Simulation summary

| compound | symmetry | system | method | remark | result | lab value |
|---|---|---|---|---|---|---|
| CsCdSb | P6_3/mmc | - | PET-OMAD-S+D3(BJ) (machine-learned potential) | - | formation energy -0.36 eV/atom | - |
| Ni3Sb | P6_3/mmc | - | DFT (LDA) | - | volume 12.1 Å³/atom | Ni3Sb (Pmmn): volume = 13.02 Å³/atom (diffraction) |
| YHf2N3 | P-3m1 | uniaxial strain ∥ [0001]: +1% | DFT (LDA) | - | calculated band gap 0.00 eV | - |
| B2 PdCu | - | - | DFT (LDA) | - | formation energy -0.11 eV/atom | formation enthalpy = -25.3 kJ/mol |
| Zn2Cu | P4/nmm | -3.6% equibiaxial strain in (001) | vdW-DF-cx | - | calculated band gap 0.00 eV | - |
| Ca4ClF7 | Pm | - | WC | - | formation energy -3.95 eV/atom | - |
| ZrSnSSe3 | P3m1 | - | r²SCAN+D3(BJ) | without LO-TO splitting | highest zone-center phonon frequency 310 cm-1 | - |
| ordered Ta0.5Nb0.5S1.75Se0.25 | P3m1 | - | rVV10 | - | volume 20.3 Å³/atom | - |
| K4SSe | P4/mmm | - | LAK | - | volume 35.5 Å³/atom | - |
| ordered Cs0.5RbK0.5S | P-4m2 | uniaxial strain ∥ [100]: +3.6% | DFT-HSE06 | - | calculated smallest direct gap 2.887 eV | - |
| ordered In0.5Ga0.5P | Cmmm | under 6 GPa pressure | DFT-PBEsol | doubtful | static dielectric constant 11.7 | - |
| 2H-ScCuO2 | P6_3/mmc | uniaxially strained by -3% along [1-100], zero transverse strain | DFT-PBEsol | - | lowest optical phonon at the zone centre (negative if imaginary) 45.01 cm⁻¹; mean electronic relative permittivity 6.201; long-wavelength refractive index (mean over directions) 2.490 | - |
| molybdenum mononitride | P6_3/mmc | uniaxial strain ∥ [0001]: +1% | MACE-MPA-0 (machine-learned potential) | - | lowest optical phonon at the zone centre (negative if imaginary) 102.3 cm⁻¹ | - |
| ZnReO3 | R-3 | - | DFT-PBEsol | - | calculated smallest direct gap 0.782 eV | - |
| Ga2Al2N3As | P3m1 | under 5 GPa pressure | DFT-r2SCAN | - | lattice constant a 3.266 Å; lattice constant c 11.08 Å; density 5.035 g/cm³; mean distance to the nearest neighbour 1.977 Å | - |
| TiVMoTe6 | Cm | - | DFT-HSE06 | - | calculated band gap 0.00 eV | - |
| NaLaHfO4 | P4/nmm | in the NaLaTiO4 lattice | DFT-r2SCAN | - | mean distance to the nearest neighbour 2.050 Å; mean distance from the Hf site to its 5 nearest neighbours 1.957 Å | - |
| Mo2TaVC4 | R-3m | on the lattice of Ti2TaVC4 | DFT (LDA) | - | density of states within about 0.2 eV of the Fermi level 0.535 states/eV per atom | - |
| CsKH2Br4 | I422 | - | DFT (LDA) | - | bulk modulus 17 GPa | - |
| WFe2Ni | I4/mmm | - | DFT-PBEsol | - | formation energy 0.00 eV/atom | - |
| NiCu2Pt | P4/mmm | - | EAM (force field) | without LO-TO splitting | highest zone-center phonon frequency 278 cm-1 | - |
| Tl2In3Cl2Br3 | Cm | - | DFT-r2SCAN | doubtful | hole mass (harmonic mean over directions) 0.401 m_e | - |
| cadmium oxide | P6_3mc | - | DFT-PBEsol | - | volume 16.1 Å³/atom | CdO (Fm-3m): volume = 12.94 Å³/atom (diffraction) |
| T′-phase lanthanum cuprate | - | -1.5% equibiaxial strain in (100) | CHGNet 0.3.0 (machine-learned potential) | - | energy relative to the unstrained cell 2.833 meV/atom; mean in-plane stress, positive in tension -2.080 GPa | - |